| Compound | Space group | Functional | Remark | Result | lab value |
|---|---|---|---|---|---|
| rhombohedral K2SnGeBr6 | No. 146 | r²SCAN+rVV10 | - | effective mass of electrons 0.58 m0 | - |
| orthorhombic Mo3NiB3 | No. 63 | DFT-r2SCAN | metallic, and in good metals electrons carry most of the heat | electronic part of the thermal conductivity at 300 K derived from the electrical resistivity via the W–F law 31 W/m-K; Pugh's ratio B/G 1.58; longitudinal speed of sound 8.19 km/s; transverse speed of sound 4.80 km/s; average speed of sound 5.32 km/s; Debye temperature 729 K; theoretical minimum κ_L 2.1 W/m-K | - |
| orthorhombic DyGa | No. 63 | DFT-r2SCAN | - | imaginary part of the interband dielectric function at 0.5 eV 28; imaginary part of the interband dielectric function at 0.75 eV 28; imaginary part of the interband dielectric function at 1 eV 24; imaginary part of the interband dielectric function at 1.25 eV 19; imaginary part of the interband dielectric function at 1.5 eV 18; imaginary part of the interband dielectric function at 2 eV 15 | - |
| ErRhSn | P-62m | DFT-r2SCAN | - | mean atomic volume 20.4 Å3/atom | volume = 20.32 Å³/atom (diffraction) |